PtHfS4 (space group P-3m1, no. 164) was studied in PBEsol on HSE06 bands+SOC (remark: doubtful), where its isotropically averaged hole mobility (T = 300 K) equals 16.23 cm² V⁻¹ s⁻¹, its basal-plane hole mobility at 300 K equals 11.78 cm² V⁻¹ s⁻¹ and its μh,c (300 K) equals 25.15 cm² V⁻¹ s⁻¹. Within TASK, CaZn2N2 (space group P-3m1) is found to have a theoretical Eg^dir of 1.627 eV. In the lab, CaZn2N2 (P-3m1) shows a band gap of 1.92 eV (trigonal, isostructural to CaMg2N2, ceramic, 300 K, photoluminescence). ordered K0.75Rb0.25Cl (space group Cmmm, no. 65) was studied in PET-MAD-S 1.6+D3(BJ) (machine-learned potential), where its E_f equals -2.32 eV/atom. Within WC, Bi2PbCd (space group I-42d, no. 122) (remark: doubtful: it includes the strain energy of another functional's geometry) is found to have an E_f of 0.19 eV/atom.